1. Mg₅Hg₂SeTe₆ (Imm2, No. 44): DFT-PBE mean electron effective mass 0.13 m_e
2. Al₇P₃As₂Sb₂ (R3m, No. 160), (0001)-plane biaxial strain: -4.5%, cell clamped out of plane: DFT-PBEsol calculated band gap 0.00 eV
3. Ag2CdSn (P3m1), -1.5% biaxial strain in the (10-10) plane: DFT-PBE density of states within about 0.2 eV of the Fermi level 0.314 states/eV per atom, mean Fermi velocity 9.278 10⁵ m/s, mean in-plane stress, positive in tension -0.603 GPa
4. CoNiZnSn (P4mm, No. 99), +1.2% isotropic strain within the (001) plane: DFT (LDA) density of states within about 0.2 eV of the Fermi level 0.698 states/eV per atom, spin polarisation near the Fermi level 0.95 %, largest spin moment on one atom 0.479 μB
5. PbCaSb₄O₁₂ (P3̄1m, No. 162), +2% [11̄00] uniaxial strain, lateral dimensions fixed: DFT-PBEsol (remark: doubtful) energy relative to the unstrained cell 3.782 meV/atom
6. NbW (I4₁/amd, No. 141), -1% isotropic strain within the (110) plane: DFT-PBE volume 16.8 Å³/atom
7. GaAl₃N₄ (P3m1, No. 156): GW (G₀W₀@PBE) calculated band gap 4.63 eV; vs observed: Al0.75Ga0.25N (alloy, wurtzite, P63mc): band gap 5.25 eV (film, 300 K, deep-UV photoluminescence)
8. CdGa₂O₄ spinel, uniaxially strained by +1% along [110]: DFT-PBE energy relative to the unstrained cell 0.411 meV/atom, uniaxial stress, positive in tension 1.535 GPa
9. Ga₄Al₂N₅P (P3m1, No. 156), +2.4% isotropic strain within the (0001) plane: DFT-PBE calculated band gap 0.00 eV
10. InGa2P2As (P3m1): GFN1-xTB (tight binding) lowest optical phonon at the zone centre (negative if imaginary) 37.70 cm⁻¹
11. BaSi (Cmcm, No. 63): DFT-PBE calculated band gap 0.00 eV
12. GaAl₂As₃ (Imm2, No. 44), uniaxially strained by -3.6% along [100]: mBJ calculated smallest direct gap 2.139 eV
13. CrTiCN (P4/mmm, No. 123), uniaxially strained by -2% along [100]: DFT (r2SCAN) (remark: not the ground state) net magnetic moment 0.70 μB/atom
14. Rb₂AgTiF₆ (Fm3̄m, No. 225): DFT-PBEsol formation energy -2.66 eV/atom
15. GaIn6P7 (R3m), -1.6% biaxial strain in the (0001) plane: DFT-PBEsol calculated smallest direct gap 0.516 eV
16. MnZnTe₂ (R3̄m, No. 166), uniaxially strained by +1.6% along [0001]: DFT-PBEsol volume 22.2 Å³/atom